Compound; Space group; System; Method; Remark; Result; lab value
Ca₂Bi₂O₇; Pnma; (110)-oriented surface; DFT-r2SCAN; -; specific surface energy 0.77 J m⁻²; -
Zr3Ru4Al12; Cmcm; -; DFT-r2SCAN; -; bulk modulus B 148 GPa; -
LaCoO3; Pnma; -; r2SCAN+U; -; ΔHf -2.54 eV atom⁻¹; LaCoO3 (R-3c): formation enthalpy -1232 kJ/mol (powder, 298.15 K, acid solution calorimetry)
LiAl₅Te₈; C2; -; r2SCAN+rVV10; -; "elastic shear modulus 19 GPa; Young's modulus 47 GPa"; -
Ba₃₈O₃₉; I4/m; -; DFT-r2SCAN; -; V/N 21.5 Å³ per atom; -
CaGe₃Se₆; R3; -; DFT-r2SCAN; -; bulk modulus B 24 GPa; -
CsNi4Rh4Zn2As4; P4/mmm; -; r2SCAN+rVV10; the magnetic order is undecided; magnetic moment 0.03 Bohr magnetons per atom; -
YNi₄B; P6/mmm; (202̄1)-oriented surface, NM calculation; DFT-r2SCAN; -; specific surface energy 2.20 J m⁻²; -
CoNi₂; Cmcm; -; DFT-r2SCAN; -; V/N 10.6 Å³ per atom; -
ZrRuTe; Pnma; (110)-oriented surface; DFT-r2SCAN; -; vacuum work function 3.77 eV; -
LaMgAlSiN₄; I4̄; -; r2SCAN+U, at the ground state's structure; -; estimated energy separation from the Ce³⁺ 5d state to the conduction band minimum 0.41 eV; -
MgSc₂Te₄; R3̄m; -; r2SCAN+rVV10; -; "crystal density 5.12 g/cc; E_coh per atom 4.16 eV atom⁻¹"; -
V₃Cu₄; I4/mmm; -; DFT-r2SCAN; -; "crystal density 7.73 g/cc; decomposition energy ΔEd (compound minus competing phases) 27 meV/atom; E_coh per atom 4.20 eV atom⁻¹; density of states at the Fermi level 0.51 per eV per atom"; -
CsIr₂Si₂; I4/mmm; -; DFT-r2SCAN; -; calculated band gap Eg 0.00 eV; -
LiSr₄BiTe₃; Pmmn; -; r2SCAN+rVV10; -; "crystal density 5.04 g/cc; decomposition energy ΔEd (compound minus competing phases) 40 meV/atom; E_coh per atom 3.80 eV atom⁻¹"; -
LaNb₂O₆; Pmma; (010)-oriented surface; DFT-r2SCAN; -; specific surface energy 1.09 J m⁻²; -